Computed values

ordered Mg₀.₂₅Cd₀.₇₅O (Pmmm, no. 47) / HSEsol / volume: 12 Å³/atom
CuAu-ordered copper indium disulfide, under biaxial strain of +3% in the (100) plane / DFT (r2SCAN) (remark: without LO-TO splitting) / top optical phonon: 292 cm-1; vs measured: unstrained CuInS2 (I-42d): highest zone-centre phonon = 328 cm⁻¹ (infrared spectroscopy)
Ti₄C₂PSe (P6̄m2, no. 187) / WC / density of states within about 0.2 eV of the Fermi level: 0.419 states/eV per atom
Sn4GeTe5 (I4) / hybrid DFT (HSE06) / computed smallest direct gap: 0.725 eV / hole mass (harmonic mean over directions): 0.111 m_e